DFT results

formula & symmetry & functional & remark & result & experimental value \\
\hline
Nb$_{2}$BaO$_{6}$ & Pmma & HSE06 hybrid DFT & - & calculated smallest direct gap 3.838 eV & Nb2BaO6 (C2221): band gap = 3.77 eV (powder, diffuse reflectance) \\
Ni$_{3}$Fe$_{8}$Co & P2/m & DFT (PBEsol) & - & density of states within about 0.4 eV of the Fermi level 1.033 states/eV per atom; spin polarisation near the Fermi level -52.74 %; largest spin moment on one atom 2.705 μB & - \\
Ti$_{4}$NbN$_{5}$ & I4/mmm & SevenNet-0 (machine-learned potential) & without LO-TO splitting & top optical phonon 549 cm⁻¹ & - \\
Fe2Rh3Ge & P-3m1 & DFT (PBEsol) & - & refractive index at 193 nm 1.405 & - \\